| Crystal | Symmetry | System | Theory | Remark | Result | experimental value |
|---|---|---|---|---|---|---|
| InN₅Sc₃Y | Cm | neutral vacancy on the Sc sublattice (site 2 of 3), 30-atom host supercell | DFT (PBEsol) | - | average outward displacement of the defect's nearest neighbors 0.183 Å; largest displacement of a host atom 0.243 Å | - |
| C₄Si₃Ti | P3m1 | - | DFT (PBE) | - | cell parameter a 3.140 Å; cell parameter along the c axis 10.45 Å | - |
| SrCaSTe | R3m | - | DFT (PBE) | - | atomic volume 30.1 A^3/atom | - |
| AlCu₂GaO₄ | P-3m1 | neutral O self-interstitial, 32-atom cell, chemical potentials of the pure elements | SevenNet-l3i5+D3(BJ) (machine-learned potential) | - | E_form 0.60 eV | - |
| GeSi | Cm | neutral vacancy on the Ge sublattice (site 1 of 6), 36-atom host supercell, Ge-rich regime | WC | doubtful: it includes the strain energy of another functional's geometry | E_form 2.73 eV | - |
| RuCo3Si4 | R3 | neutral Ru vacancy, 32-atom cell | DFT (PBEsol) | - | average outward displacement of the defect's nearest neighbors -0.082 Å; largest displacement of a host atom 0.159 Å | - |
| O₄SiSn(010) slab | Cmmm | 6.4 Å thick film | WC | - | electron affinity 6.27 eV | - |
| ZB InP(110) slab | - | 4.2 Å thick film | DFT (PBEsol) | - | γ_surf 0.57 J/m2 | surface energy = 0.86 J/m² ((110) face, fracture surface energy) |
| Ir₃La | C2/m | neutral C at an interstitial site, 36-atom host supercell | r2SCAN meta-GGA | - | density of states N(E) averaged over approximately EF ± 0.4 eV 0.763 states/eV per atom | - |
| Y4P2Se3 | P-43m | - | DFT (PBE) | - | bulk modulus 41 GPa | - |
| MoN₂W | P6₃/mmc | Cl incorporated on the N sublattice, 1 in every 16 substituted | r2SCAN meta-GGA | - | density of states N(E) averaged over approximately EF ± 0.4 eV 0.440 states/eV per atom | - |
| NbS₃SeW | P3m1 | neutral vacancy on the Nb sublattice, 24-atom host supercell | rev-vdW-DF2 | - | average outward displacement of the defect's nearest neighbors 0.050 Å; largest displacement of a host atom 0.068 Å | - |
| Ge3Si3N8 | R3 | O substituting for N (next to 3 Si), 1 in 16 | DFT (PBEsol) | - | cell parameter a 9.439 Å; cell parameter along the c axis 5.772 Å; mean dopant–neighbour distance over the 3 closest atoms 1.879 Å; lattice volume change on a per-atom basis 1.585 % | - |
| C₅Si₄Sn | R3m | neutral C-on-Si antisite defect (site 4 of 4), 30-atom cell, chemical potentials of the pure elements | DFT (PBEsol) | - | E_form 4.07 eV | - |
| InPd₂Sb(100) slab | Pmn2₁ | 5.9 Å thick film | r2SCAN meta-GGA | - | density of states N(E) averaged over approximately EF ± 0.2 eV 0.528 states/eV per atom | - |
| arsenopyrite-type RuSSb(001) slab | - | 5.7 Å thick film | DFT (PBEsol) | - | calculated band gap Eg 0.00 eV | - |
| Al₂GaN₄Sc | Pm | neutral vacancy on the N sublattice (next to 3 Al and 1 Ga), 32-atom host supercell | DFT (PBEsol) | - | calculated largest gap near EF 2.167 eV; calculated E_gap (HOMO-LUMO) 0.000 eV | - |
| AsCuMg | P4/nmm | - | PBE+D3(BJ) | - | density of states N(E) averaged over approximately EF ± 0.4 eV 0.084 states/eV per atom | - |
| α-Ge₃N₄ | - | - | DFT (PBE) | - | cell parameter a 8.330 Å; cell parameter along the c axis 6.026 Å | a = 8.196, c = 5.93 Å (α) |
| Cd₂Pb₂S₅Sn(11-20) slab | R3m | 6.0 Å thick film | DFT (PBEsol) | - | γ_surf 0.50 J/m2 | - |
| BiSbTe3 | R-3m | sheet, 3 layers | DFT-LDA | - | calculated band gap Eg 0.34 eV | - |
| SSeTi | P6₃mc | nanosheet, 4-layer-thick film | r2SCAN+rVV10 | doubtful | IP 5.94 eV | - |
| BiSb₃Te₆ | P1 | As incorporated on the Te sublattice (site 3 of 6), 1 in every 18 substituted | r2SCAN+rVV10 | - | calculated largest gap near EF 0.393 eV; calculated E_gap (HOMO-LUMO) 0.000 eV | undoped BiSb3Te6 (alloy, R-3m): band gap = 0.17 eV (FTIR absorption edge) |
| F₃Lu | P-3m1 | - | DFT (PBE) | - | cell parameter a 3.873 Å; cell parameter along the c axis 4.252 Å; mass density 6.974 g/cm³; avg. NN distance rNN 2.204 Å; shortest interatomic distance d_min 2.126 Å | F3Lu (Pnma): density = 8.3 g/cm³ |